With HSE06, we obtain for Cu3AlS3 [P-31m] a net magnetic moment μ of 0.00 μ_B/atom.
Calculations on CrBeB [P-62m] with PBE yield a formation energy from the elements of -0.37 eV atom⁻¹.
With PBE, we obtain for HfIr2Pt [P4/mmm] a compression modulus of 264 GPa.
Calculations on Ac3BiTe6 [R-3c] with HSE06 yield a calculated energy gap of 1.39 eV.
Calculations on arsenic trifluoride [P213] with r2SCAN+D4 yield a net magnetic moment μ of 0.00 μ_B/atom.
Calculations on MoPo2 [P63/mmc] with r2SCAN+D4 yield a D_calc of 10.11 g/cm^3 and an energy above the convex hull of competing phases of 68 meV/atom.
Calculations on AgHg2AuO4 [P-1] with vdW-DF3-opt2 yield a D_calc of 10.49 g/cm^3 and an energy above the convex hull of competing phases of 19 meV/atom.
With r2SCAN, we obtain for B2 RuGa [Pm-3m] a compression modulus of 227 GPa.
Calculations on iridium(III) iodide [C2/m] with r2SCAN+D4 yield a volume per atom of 33.3 Å³ per atom.
With r2SCAN, we obtain for Th2Sb [I4/mmm] a rigidity modulus of 31 GPa and a Young's modulus of 82 GPa.
With r2SCAN, we obtain for LiV3O6 [Cm] a calculated energy gap of 0.19 eV.
Calculations on AcHCl2 [P63/mmc] with optB86b-vdW yield a formation energy from the elements of -2.03 eV atom⁻¹.
With an optimally tuned hybrid with spin-orbit coupling, we obtain for rhombohedral lanthanum gallate [R-3c] a calculated energy gap of 6.02 eV. Experiment gives LaGaO3 (Pnma) a band gap of 4.4 eV.
Calculations on Li4ZnF6 [C2] with r2SCAN yield a formation energy from the elements of -2.99 eV atom⁻¹.
Calculations on Nb4Ni5Ga4 [P-43m] with PBE yield a formation energy from the elements of -0.33 eV atom⁻¹.
Calculations on G-phase Mg6Ni16Ge7 with r2SCAN yield a volume per atom of 12.9 Å³ per atom.
Calculations on K2MnPt2 [Ibam] with r2SCAN yield a net magnetic moment μ of 0.00 μ_B/atom.
Calculations on La8Ni4Al4I3 [P-6m2] with r2SCAN (remark: the magnetic order is undecided) yield a net magnetic moment μ of 0.01 μ_B/atom.
Calculations on Na10Ba2O7 [Cm] with r2SCAN yield a volume per atom of 16.5 Å³ per atom.
Calculations on Ti2MoRu [Fm-3m] with r2SCAN yield a net magnetic moment μ of 0.00 μ_B/atom.
With r2SCAN, we obtain for KInSe2 [R-3m] a D_calc of 4.73 g/cm^3, an energy above the convex hull of competing phases of 56 meV/atom and a cohesive energy of 3.13 eV atom⁻¹.
Calculations on LiCu4FeO8 [C2/m] with r2SCAN yield a largest atom-resolved magnetic moment of 1.99 Bohr magnetons, a volume magnetization μ0M of 0.43 T, an absolute spin polarisation at the Fermi level of 97 % and an energy of the lowest non-ferromagnetic order relative to the ferromagnetic state of 4 meV per magnetic atom.
With r2SCAN, we obtain for strontium selenogallate [Cccm] a volume per atom of 27.2 Å³ per atom.
With r2SCAN+rVV10, we obtain for bromine [Cmcm] a formation energy from the elements of -0.01 eV atom⁻¹.
With HSEsol, we obtain for Cs2SnAs2 [Ibam] a calculated smallest valence-to-conduction band separation at the same k-point of 1.96 eV, a D_calc of 4.57 g/cm^3 and an energy above the convex hull of competing phases of -54 meV/atom.
With r2SCAN+rVV10, we obtain for NaSbS2 [C2] a formation energy from the elements of -0.81 eV atom⁻¹.
With r2SCAN+rVV10, we obtain for LiZnCl3 [Cmc21] a volume per atom of 21.3 Å³ per atom.
With r2SCAN+U+rVV10, we obtain for CrTiO3 [Ibca] a formation energy from the elements of -2.75 eV atom⁻¹.
With r2SCAN, we obtain for radium azide [C2/m] a D_calc of 4.04 g/cm^3, an energy above the convex hull of competing phases of 69 meV/atom and a cohesive energy of 4.48 eV atom⁻¹.
With HSEsol, we obtain for CsRbAu2I6 [I-4m2] a calculated energy gap of 1.01 eV.
Calculations on double perovskite Sr2HoRuO6 with r2SCAN yield a formation energy from the elements of -2.76 eV atom⁻¹.
With r2SCAN, we obtain for SrCuScS3 [Cmcm] a D_calc of 4.03 g/cm^3, an energy above the convex hull of competing phases of -46 meV/atom and a cohesive energy of 4.96 eV atom⁻¹.